Computed values

Ge1 Sb1 Sc1 Se5 Sn1 [P3m1, #156], ε_biax = +2% in the (0001) plane by r2SCAN0 → theoretical band gap 1.62 eV
ordered W₀.₅Mo₀.₅O₃ [Pmma, #51] by DFT-HSE06 → theoretical smallest direct gap 1.205 eV
C3 N5 Nb8 [Amm2, #38], uniaxial [010] strain of +0.75% by MACE-MPA-0 (machine-learned potential) → energy relative to the unstrained cell 0.965 meV/atom, uniaxial stress, positive in tension 3.698 GPa
InScAl2N4 [P3m1], at 3 GPa by DFT-HSE06 → theoretical band gap 2.73 eV
Ga3 In2 Sc3 [P6̄m2, #187] by PW91 → density of states within about 0.2 eV of the Fermi level 0.868 states/eV per atom
Ag₂PbO₂ (silver plumbite) [C2/c, #15], ε_biax = -3% in the (001) plane by DFT-r2SCAN (remark: doubtful) → hole mass (harmonic mean over directions) 1.043 m_e
C1 Hf1 Mo4 N4 [Imm2, #44] by DFT (LDA) → density of states within about 0.2 eV of the Fermi level 0.513 states/eV per atom
Ga3Al3As5Sb [P3m1], +2% biaxial strain in the (0001) plane, other dimensions held by DFT-r2SCAN → energy relative to the unstrained cell 9.996 meV/atom, mean in-plane stress, positive in tension 3.214 GPa
As1 Ga1 In4 P4 [Imm2, #44] by DFT-PBE → volume 25.9 Å³/atom
Mo1 Se2 Te2 W1 [P3m1, #156], ε_biax = +1.5% in the (0001) plane by DFT-HSE06 → theoretical smallest direct gap 1.448 eV
GaP (gallium monophosphide) [R3̄m, #166], ε_biax = +1.2% in the (0001) plane by DFT-PBE → energy relative to the unstrained cell 3.020 meV/atom, mean in-plane stress, positive in tension 1.908 GPa
H₄NF phase I, ε_biax = -1% in the (0001) plane by DFT-PBEsol (remark: doubtful) → hole mass (harmonic mean over directions) 5.656 m_e
Be1 S2 Zn1 [P3m1, #156] by AM05 → volume 16.7 Å³/atom
Cd2SnMgO4 [P4mm] by r2SCAN+D3(BJ) → hole mass (harmonic mean over directions) 1.327 m_e
Hf1 O4 Sn1 [P3̄m1, #164], under 2 GPa pressure by HSE06@PBE → theoretical smallest direct gap 4.054 eV
β-tetrabromogermane, ε_biax = +3% in the (001) plane by HSE06@PBE → theoretical smallest direct gap 4.236 eV
Li2AuP [P63/mmc], +1.2% biaxial strain in the (0001) plane by MACE-MPA-0 (machine-learned potential) (remark: without LO-TO splitting) → highest zone-center phonon frequency 391 cm-1
Pb₂ZrTiO₆ (lead zirconate titanate 50/50) [P4mm, #99] by DFT-PBEsol → lowest optical phonon at the zone centre (negative if imaginary) 40.16 cm⁻¹, mean electronic relative permittivity 6.542, long-wavelength refractive index (mean over directions) 2.558, birefringence (extraordinary less ordinary index) -0.085; vs experiment: PbZr0.5Ti0.5O3 (alloy, P4mm): refractive index = 2.54 (film, ellipsometry at 633 nm); PbZr0.5Ti0.5O3 (perovskite, P4mm): electronic permittivity = 5.64 (film, spectroscopic ellipsometry)
Ge1 S3 Se1 Sn1 [P3m1, #156] by rVV10 → lowest optical phonon at the zone centre (negative if imaginary) 27.81 cm⁻¹
La₂O₃ (lanthanum sesquioxide) [P6/mmm, #191], ε_biax = +2% in the (0001) plane by DFT-PBEsol → static dielectric constant 23.9; vs experiment: unstrained La2O3 (P-3m1): static permittivity = 30 (approximate value)
Ir1 Pb1 [R3̄m, #166] by PET-OMAD-S (machine-learned potential) (remark: without LO-TO splitting) → highest zone-center phonon frequency 155 cm-1
Hf1 Pt1 Se4 [P2/m, #10] by DFT-PBEsol (remark: doubtful: it includes the strain energy of another functional's geometry) → formation energy -0.77 eV/atom
Bi1 Hf2 K1 O6 [Pmm2, #25], uniaxial [100] strain of -1.5% by DFT-PBEsol → energy relative to the unstrained cell 2.441 meV/atom, uniaxial stress, positive in tension -3.565 GPa
O6 Pb1 Ru2 Zr1 [P4/mmm, #123] by DFT-r2SCAN (remark: doubtful: it includes the strain energy of another functional's geometry) → formation energy -1.37 eV/atom